Simulation summary

Calculations on FSeZn [C2] ((001)-plane biaxial strain: +1.6%) with r²SCAN yield a calculated smallest direct gap of 1.949 eV.
With PET-OMat-S (machine-learned potential), we obtain for Mn4PtTa [F-43m] a formation enthalpy of -0.23 eV/atom.
With GLLB-SC, we obtain for wurtzite cadmium(II) sulfide [P6_3mc] (under uniaxial strain of -2% in the [11-20] direction) a calculated energy band gap of 2.31 eV. Measurements on unstrained CdS (P63mc) find a band gap of 2.42 eV.
With r²SCAN, we obtain for titanium sesquisulfide (Ti2S3) [C2/m] a mean Ti-site bond distance (CN = 6) of 2.448 Å.
With r²SCAN-L, we obtain for Au4Cs3Na [Pm-3m] an orientationally averaged effective hole mass (harmonic average) of 0.542 mₑ.
Calculations on stannite CuInMn2Se4 ((001)-plane biaxial strain: -1.5%) with r²SCAN yield a net spin moment of 0.00 μB/atom.
Calculations on AuHfPt2 [P4/mmm] (in the HfPt2Ni lattice) with MACE-MPA-0 (machine-learned potential) yield a min. optical phonon freq. at Γ (imag. as negative) of 118.0 cm^-1.
With GGA-PBEsol, we obtain for BaHfSb2 [R-3m] a cell volume per atom of 30.8 Å³/atom.
Calculations on CuSSb [Pmn2_1] with GGA-PBEsol yield a formation enthalpy of -0.15 eV/atom.
Calculations on CGe4Pb [P3m1] (in the SnGe4C lattice) with HSEsol yield a density of states N(E) averaged over approximately EF ± 0.2 eV of 0.144 states/eV per atom.
Calculations on KLu2F7 [Cmmm] with GGA-PBEsol yield a formation enthalpy of -3.82 eV/atom.
With r²SCAN+SOC, we obtain for pseudowollastonite-type strontium metasilicate ((100)-plane biaxial strain: +1.6%) a calculated smallest direct gap of 5.280 eV.
Calculations on Al2As4B3Sb [R3m] with HSE yield a formation enthalpy of -0.04 eV/atom.
With HSE, we obtain for MgCdHgZnSe4 [Pm] (remark: without LO-TO splitting) an ω_max(Γ) of 281 cm^-1.
With MS0, we obtain for CoMo4Nb [Cmm2] a density of states N(E) averaged over approximately EF ± 0.2 eV of 0.679 states/eV per atom.
With PET-OMat-S (machine-learned potential), we obtain for HfTi5W2Zn4 [I4/mmm] a formation enthalpy of -0.16 eV/atom.